Simulation summary

Q: What does DFT-r2SCAN give for Sr4Pd8Bi3Sb in Fmm2?
A: The largest Sb–ligand distance in the first coordination shell is 2.726 Å.

Task: estimate the DFT-r2SCAN result for Zr5MoCu2 in I4/mmm.
Answer: average volume per atom 18.9 Å3/atom

Q: What does HSE06+D3(BJ) give for Ta3TeSe5 in Cm (remark: doubtful: it includes the strain energy of another functional's geometry)?
A: The formation energy per atom is -0.82 eV/atom.

Task: estimate the r2SCAN+D3(BJ) result for C24H28N2O4 in C2/c (at 3 GPa).
Answer: electron effective mass m* 1.32 m0

Task: estimate the DFT-PBEsol result for Pd5Li in Cmmm.
Answer: calculated VBM–CBM gap 0.00 eV

Q: What does r2SCAN+SOC give for SrMnSb2 in P4/nmm?
A: The largest local magnetic moment (spin contribution) is 4.115 Bohr magnetons and the highest atom-resolved orbital moment mL in absolute value is 0.025 Bohr magnetons.
Experimentally, SrMnSb2 (orthorhombic Pnma) has an ordered moment of 3.8 μB (for Mn, neutron diffraction).

Q: What does HISS give for Mo2TaNbAs6 in Cm (at 3 GPa)?
A: The density of states N(E) averaged over approximately EF ± 0.2 eV is 0.307 states/eV per atom.

Q: What does r2SCAN+D3(BJ) give for SnCl3Br in Pmn21?
A: The electron effective mass m* is 0.82 m0.